Simulation summary

BaSr2MgAg2 [I4mm] was studied in r²SCAN, where its density equals 4.571 g/cm³, its mean distance to the nearest neighbour equals 3.446 Å, its lattice constant a equals 5.678 Å, its lattice constant c equals 24.91 Å, its mean distance from Ba to its 13 nearest neighbours equals 3.710 Å and its mean distance from Sr to its 13 nearest neighbours equals 3.696 Å.
Ti2SnAsTe2 [P-4m2] was studied in rVV10, where its volume equals 22 Å³/atom.
Within r²SCAN+D3(BJ), ZrS2 [P6_3mc] (uniaxial [0001] strain of +1.2%) is found to have a theoretical band gap of 1.3 eV. As measured, unstrained ZrS2 (1T, P-3m1) has a band gap of 1.7 eV.
Within r²SCAN, PbB2SnO6 [R-3] (+3% uniaxial strain along [0001]) is found to have a lattice constant a of 4.942 Å, a lattice constant c of 17.44 Å, a density of 5.989 g/cm³, a mean distance to the nearest neighbour of 1.566 Å, a shortest distance from B to its first shell of neighbours of 1.376 Å and a longest distance from B to its first shell of neighbours of 1.376 Å.